Computed values

* Ni3In [P63/mmc], (0001) surface, 8.3 Å film: GGA-PBEsol calculated bandgap energy 0.00 eV [observed: bulk Ni3In (P63/mmc): band gap 0 eV (a metal, no gap)]
* AlGaO2 [Imm2]: HSE calculated bandgap energy 3.88 eV
* Mg2ZrRh [I4/mmm], (1 0 0) face, thickness t = 8.6 Å: HISS calculated bandgap energy 0.00 eV
* CdHgZn6TeSe7 [Cm]: HSE calculated bandgap energy 1.46 eV